Simulation summary

DFT (r2SCAN) run on antimony-doped Hf0.5Zr0.5O2 in the polar Pca2_1 phase, Sb on 6.25% of cation sites with compensating V_O on 1.56% of O sites, cell and ions relaxed to zero stress, single Hf15Zr15Sb2O63 SQS cell (remark: not checked against measurements) finished: lattice parameter a = 5.295 angstrom, b-axis lattice constant = 5.060 angstrom, cell parameter c = 5.095 angstrom
DFT (LDA) run on lutetium-doped AlN, hexagonal BN-like polymorph with planarity enforced, 8.33% cation-site doping, film constrained in plane to the (0001) net of the wurtzite phase, equibiaxial strain 0%, alloy modeled by one Al44Lu4N48 SQS (remark: not checked against measurements) finished: lattice parameter a = 3.140 angstrom, cell parameter c = 4.416 angstrom
DFT (r2SCAN) run on hexagonal Os2Zr in P63/mmc, #194 finished: lattice parameter a = 5.199 angstrom, cell parameter along the c axis = 8.580 angstrom; vs experimental value: a = 5.207, c = 8.526 Å (polycrystal, powder X-ray diffraction)
DFT (LDA) run on polar orthorhombic ZrO2 (space group Pca2_1) with 3.12% of the cations replaced by Al and 1.56% of the anions replaced by F, cell and ions relaxed to zero stress, single Zr31AlO63F SQS cell (remark: not checked against measurements) finished: lattice parameter a = 5.214 angstrom, b-axis lattice constant = 5.005 angstrom, cell parameter c = 5.028 angstrom
DFT (r2SCAN) run on B19 IrMo in Pmma, #51, cell setting with b < a < c finished: lattice parameter a = 4.431 angstrom, cell length b = 2.759 angstrom, cell parameter along the c axis = 4.820 angstrom; vs experimental value: a = 4.429, b = 2.752, c = 4.804 Å (diffraction, on the paper's own axes)
DFT (PBEsol) run on rutile-phase TiO2 containing 1 Zn in place of Ti and 2 F in place of O per 8 formula units, lowest-energy configuration found, zero stress, space group C2/m, axes of the ideal rutile cell with a ≤ b (remark: not checked against measurements) finished: lattice parameter a = 4.624 angstrom, b-axis length = 4.624 angstrom, unit-cell edge length c = 2.955 angstrom, V/Z = 31.58 Å³, max. cell-angle deviation from 90° = 1.6 °
DFT (PBEsol) run on B1-phase AlN with Cr occupying 8.33% of cation sites, cell and ions relaxed to zero stress, single Al44Cr4N48 SQS cell (remark: not checked against measurements; an electronic state is unsure) finished: lattice parameter a = 4.054 angstrom
DFT (r2SCAN) run on layered hexagonal (held flat) GaN with Lu on 16.7% of the cation sites, clamped to the wurtzite phase's (0001) plane at -1% biaxial strain, one quasi-random Ga40Lu8N48 cell (remark: not checked against measurements) finished: lattice parameter a = 3.240 angstrom, cell parameter c = 5.309 angstrom